formula	space group	case	method	remark	result	experiment
Al₃GaO₆	R3	neutral aluminum on the gallium site, 40-atom supercell	PBEsol	-	computed maximum gap around the Fermi energy 4.938 eV; computed gap between the highest occupied and lowest unoccupied levels 4.938 eV	Al3GaO6 (alloy, R-3c): band gap = 7.88 eV (film, XPS energy-loss onset)
Cr₂ICl₂Br₃	-	nanosheet	LDA	doubtful: the cell and its end members may not have kept one structure	E_mix (reference: Cr₂Cl₃Br₃ and Cr₂I₃Br₃ sheets of the same type) -3.860 meV/atom	-
hafnium titanate (HfTiO₄)	-	slab model of the (100) surface, slab thickness of about 12 Å, indexed in the ordered cell, O atoms nearest the surface replaced with Se	r2SCAN	-	ionization energy 6.21 eV	-
AuCoSi₂	Pmn2₁	(100) facet, 3.5 Å thick	r2SCAN	-	γ_surf 1.25 J/m2	-
WC-type niobium mononitride	-	-	LAK	-	DOS within ~0.4 eV of EF 0.088 states/eV per atom	-
antifluorite potassium bromoplatinate	-	(111) facet, 5.8 Å thick	PET-MAD-S 1.6 (machine-learned potential)	-	γ_surf 0.08 J/m2	-
CuY	-	slab model of the (110) surface, ≈7 Å thick, Y → Sc substitution at the outermost Y sites	LDA	-	vacuum work function 3.70 eV	-
L10 FeNi	P4/mmm	(110) facet, 10.5 Å thick	MACE-MPA-0 (machine-learned potential)	-	γ_surf 2.58 J/m2	-
GeSi₃O₈	Immm	bismuth-for-silicon substitution (site 1 of 2), 1 of 9 replaced	PBEsol+D3(BJ)	-	computed gap between the highest occupied and lowest unoccupied levels 0.000 eV	-
MgGeSSe	R3m	neutral vacancy on the sulfur sublattice, 28-atom supercell	HSE06@PBE	-	computed maximum gap around the Fermi energy 1.482 eV; computed gap between the highest occupied and lowest unoccupied levels 1.482 eV	-
ZrHf₃S₈	P2/m	-	PBE+D3(BJ)	-	average interlayer spacing 5.748 Å	-
Na₃ClI₂	P3̄m1	neutral interstitial sodium, 24-atom supercell	LDA	doubtful	total spin moment per cell 0.000 μB; largest local magnetic moment (spin contribution) 0.000 μB	-